Computed values

PBEsol predicts that Ga₃PAs₂ (#12) (C2/m atomic arrangement with 50% mixed pairs) has a volumetric mass density of 6.030 g/cm³, a mean nearest-neighbour distance of 2.564 angstrom, a lattice parameter along the a axis of 6.374 angstrom, a b lattice parameter of 11.03 angstrom, a lattice parameter c of 6.465 angstrom and a β angle of the conventional unit cell of 109.0 degrees.

PBEsol predicts that Ruddlesden–Popper Sr3Ti2O7 (I4/mmm) (+1.5% biaxial strain in the (100) plane, other dimensions held) has an E(ε) − E(0) of 5.856 meV per atom and an avg. in-plane stress (+ = tension) of 5.040 GPa.

MACE-MPA-0 (machine-learned potential) predicts that Ru9Pt (P-6m2) has a formation enthalpy of 0.02 eV atom⁻¹.

rMS-RPBEl predicts that RuZr₅N₅ (#12) (uniaxially strained by -1.5% along [100]) has a D(E) averaged from about 0.4 eV below to about 0.4 eV above E_F of 0.516 states/eV per atom.

r2SCAN predicts that rock-salt KBr (#225) (uniaxially strained by +1.5% along [111]) has a volume of 35.9 Å³ per atom. As measured, unstrained KBr (Fm-3m) has a volume of 35.69 Å³/atom (diffraction).

HSE06 predicts that La₂Sc₆SbAs₇ (#44) has a calculated bandgap of 0.00 eV.

HSE06+D3(BJ) gives NbMoWReSe₈ (#25) (under biaxial strain of +0.75% in the (010) plane) a volume of 19.0 Å³ per atom.

LDA gives Rb₂HgSnSe₄ (#121) a volume of 28.2 Å³ per atom.

r²SCAN+D3(BJ) gives GaAl₆NAs₆ (#8) (remark: doubtful: it includes the strain energy of another functional's geometry) a formation enthalpy of -0.60 eV atom⁻¹.

MACE-MPA-0 (machine-learned potential) predicts that MoPt₃ (#194) has a formation enthalpy of -0.26 eV atom⁻¹.

MACE-MPA-0 (machine-learned potential) gives Cr₂Pt₉Cu (#139) (I4/mmm atomic arrangement with 56% mixed pairs) a volume of 14.9 Å³ per atom.

PBEsol predicts that Mg₂MoSe₅ (#63) (under an applied pressure of 15 GPa) has a volume of 17.8 Å³ per atom.

HSE06 predicts that Sc2MnTeO8 (Cmmm) (spins alternating (010) planes) has a calculated bandgap of 2.22 eV.

HSE06 gives Rb₃CrTe₄ (#217) (-1.5% biaxial (001) strain at constant perpendicular cell length) a calculated bandgap of 0.00 eV.

r2SCAN gives Nb₅MoC₃N₃ (#156) a formation enthalpy of -0.79 eV atom⁻¹.

r2SCAN predicts that TiGeO₄ (#119) has an elastic stiffness c33 of 264.1 GPa, an elastic stiffness c44 of 65.68 GPa, a Poisson's ratio (Hill) of 0.334, a longitudinal wave speed c_L in a polycrystal of 8.114 km s⁻¹, a polycrystalline transverse sound velocity of 4.053 km s⁻¹ and a Debye temperature (elastic) of 609.2 K.

optB88-vdW gives FeAuAs₄ (#10) (remark: doubtful: it includes the strain energy of another functional's geometry) a formation enthalpy of 0.06 eV atom⁻¹.

SevenNet-l3i5 (machine-learned potential) gives YLu₃Cu₄C₄ (#42) a volume of 15.5 Å³ per atom.

HSE06+D3 gives MgV₂O₂F₈ (#12) (under biaxial strain of -1% in the (001) plane) a volume of 14.1 Å³ per atom.

PET-OMat-S (machine-learned potential) gives Ti₃MoCu₂ (#164) a volume of 14.9 Å³ per atom.

r2SCAN predicts that Fe₁₀CoPd (#12) (uniaxially strained by -1% along [010]) has a lattice parameter along the a axis of 8.277 angstrom, a b lattice parameter of 5.692 angstrom, a lattice parameter c of 6.473 angstrom, a volumetric mass density of 8.322 g/cm³, a mean nearest-neighbour distance of 2.464 angstrom and a shortest bond length from Fe to its first coordination sphere of 2.439 angstrom.

TM gives TaNb₂MoS₈ (#25) (uniaxially strained by -0.5% along [100]) a D(E) averaged from about 0.4 eV below to about 0.4 eV above E_F of 0.563 states/eV per atom.

PET-OMat-S (machine-learned potential) predicts that PbHgSe₂ (#123) has an incompressibility of 47 GPa.

PBEsol gives MnFeIr₂Co₂In₂ (#115) (P4̄m2 atomic arrangement with 100% mixed pairs) a volume of 14.1 Å³ per atom.